Calculations on Sn₂Ge₂Se₃Te (space group Pm) (ε_[010] = +1.6%, uniaxial) with DFT (LDA) yield a hole mass (harmonic mean over directions) of 0.188 m_e, an energy relative to the unstrained cell of 1.118 meV/atom and a uniaxial stress, positive in tension of 0.930 GPa.
Calculations on Cd3HgS2Se2 (space group Pmm2) with DFT-PBEsol yield a lowest optical phonon at the zone centre (negative if imaginary) of 26.32 cm⁻¹.
With PET-OMat-S (machine-learned potential), we obtain for CdBeTiPb2 (space group P4/nmm) a volume of 24.2 Å³ per atom.
With optB88-vdW, we obtain for GaBN₂ (space group P3m1) (remark: without LO-TO splitting) a highest zone-center phonon of 1028 cm⁻¹.
Calculations on Na₂WF₄Cl₂ (space group P4/mmm) with PET-MAD-S 1.6 (machine-learned potential) (remark: doubtful: it relaxed to a cell whose proportions differ from the given one's by over 8%) yield a formation energy of -1.89 eV per atom.
With GW (G0W0@PBE), we obtain for alpha-quartz SiO₂ (space group P3₂21) a calculated smallest direct gap of 9.254 eV. Experiment gives SiO2 (P42/mnm) an optical gap of 8.75 eV (single crystal, 290 K, optical absorption threshold).
Calculations on FeNiB (space group Cm) with MACE-MPA-0 (machine-learned potential) yield a bulk modulus of 227 GPa.
With DFT-PBEsol, we obtain for Cu₆NBr₃ (space group Fm3̄m) a formation energy of 0.24 eV per atom.
Calculations on Te-I with PBE+D2 yield a calculated band gap of 0.00 eV. Experiment gives it a band gap of 0.33 eV (0 K).
Calculations on AlAs with DFT-PBEsol (remark: without LO-TO splitting) yield a highest zone-center phonon of 354 cm⁻¹. Experiment gives it a highest zone-centre phonon of 363 cm⁻¹ (zinc blende, Raman).
With GFN1-xTB (tight binding), we obtain for GeSi₇ (space group Pm) (ε_[001] = +1.2%, uniaxial) a lowest optical phonon at the zone centre (negative if imaginary) of 74.92 cm⁻¹.
With PET-MAD-S 1.6 (machine-learned potential), we obtain for Ta₄VCN₄ (space group Cm) (remark: without LO-TO splitting) a highest zone-center phonon of 745 cm⁻¹.
With DFT-PBEsol, we obtain for Ga3AsSb2 (space group P3m1) a volume of 26.6 Å³ per atom.
Calculations on In6P3As2Sb (space group P-4m2) (+4.5% shear strain between [100] and [001]) with SevenNet-l3i5 (machine-learned potential) yield an energy relative to the unstrained cell of 5.328 meV/atom and a shear stress of 1.306 GPa.
Calculations on Hf₂VO₆ (space group P3̄m1) with DFT-r2SCAN yield a density of states within about 0.2 eV of the Fermi level of 0.301 states/eV per atom, a spin polarisation near the Fermi level of 100 % and a largest spin moment on one atom of 1.119 μB.
With DFT (LDA), we obtain for PdPtSi (space group P6̄2m) a density of states within about 0.2 eV of the Fermi level of 0.175 states/eV per atom.
With WC, we obtain for HfZrO₄ (space group P2₁/c) (remark: doubtful: it includes the strain energy of another functional's geometry) a formation energy of -3.60 eV per atom.
With DFT-PBEsol, we obtain for SrCaPI (space group Pmm2) (pressurized to 1.5 GPa) (remark: doubtful) a mean electronic relative permittivity of 4.946.
With SevenNet-0 (machine-learned potential), we obtain for InSc3O6 (space group Cm) a volume of 12.7 Å³ per atom.
Calculations on gamma-MoC (ε_[0001] = -0.5%, uniaxial) with DFT-r2SCAN yield a volume of 10.3 Å³ per atom.
Calculations on tetragonal K₂SnCl₆ with rSCAN (remark: doubtful: it includes the strain energy of another functional's geometry) yield a formation energy of -1.70 eV per atom. Measurements on K2SnCl6 (Fm-3m) find a formation enthalpy of -362.9 kcal/mol (single crystal).
Calculations on CuCo₇ (space group P4/mmm) with MACE-MPA-0 (machine-learned potential) yield an elastic constant C44 of 134.1 GPa, a Poisson's ratio (Hill average) of 0.289, a longitudinal speed of sound in a polycrystal of 5.935 km/s, a transverse speed of sound in a polycrystal of 3.232 km/s and an elastic Debye temperature of 482.0 K.
Calculations on WNbCN (space group Pm) with DFT-PBEsol yield a density of states within about 0.2 eV of the Fermi level of 0.510 states/eV per atom.
Calculations on Si₃C₅ (space group Cm) with rev-vdW-DF2 yield a mean distance from the Si site to its first shell of neighbours of 1.915 Å.